Simulation summary

[rVV10] 1T-platinum(IV) selenide (P-3m1): mean atomic volume = 21.6 Å3/atom [experiment: volume 20.18 Å³/atom (diffraction)]
[MEAM (force field)] wurtzite aluminium nitride (P63mc), -1.6% uniaxial strain along [11-20]: mean atomic volume = 10.4 Å3/atom [experiment: unstrained AlN (P63mc): volume 10.43 Å³/atom (diffraction)]
[PBE] cubic Laves phase NaAu2: mean atomic volume = 20.9 Å3/atom [experiment: volume 20.16 Å³/atom (diffraction)]
[EAM (force field)] FeNi4 (C2/m), +0.8% uniaxial strain along [100]: mean atomic volume = 10.7 Å3/atom
[PBEsol] monoclinic ordered In0.75Ga0.25N (C2/m): mean atomic volume = 11.8 Å3/atom
[PET-MAD-S 1.6 (machine-learned potential)] wurtzite aluminium arsenide (P63mc), -3.6% uniaxial strain along [11-20]: mean atomic volume = 22.5 Å3/atom [experiment: unstrained AlAs (F-43m): volume 22.67 Å³/atom (diffraction)]
[MACE-MPA-0 (machine-learned potential)] rhombohedral PbGeTe2 (R3m): mean atomic volume = 31.2 Å3/atom
[rev-vdW-DF2] monoclinic GST-225 (Ge2Sb2Te5) (Cm), +2% biaxial strain in the (001) plane: mean atomic volume = 33.2 Å3/atom
[PBE] MnP-type WP (Pnma), +1% uniaxial strain along [100]: mean atomic volume = 14.8 Å3/atom [experiment: unstrained WP (Pnma): volume 14.39 Å³/atom (diffraction)]
[PBEsol] beta′-ZnAg (Pm-3m): mean atomic volume = 15.1 Å3/atom [experiment: volume 15.72 Å³/atom (diffraction)]
[optB88-vdW] rhombohedral Li4AuCuSb2 (R3m), +1% biaxial strain in the (0001) plane: mean atomic volume = 17.6 Å3/atom
[LDA] cubic NbRu2Ti (Fm-3m): mean atomic volume = 14.6 Å3/atom